Calculated properties

Formula & Symmetry & System & Theory & Cell volume per atom [Å³ per atom] & observed \\
\hline
C8H8Br4 & P21/c, #14 & - & r2SCAN+D3(BJ) & 13.1 & volume = 13.40 Å³/atom (173 K, diffraction) \\
CoPtRu6Si8 & Pm, #6 & - & DFT (PBEsol) & 13.2 & - \\
Cd2Mg4S5Se & P3m1 & - & r2SCAN meta-GGA & 24.1 & - \\
fcc Ar & - & at 3 GPa & HSE06+D3 & 28.7 & - \\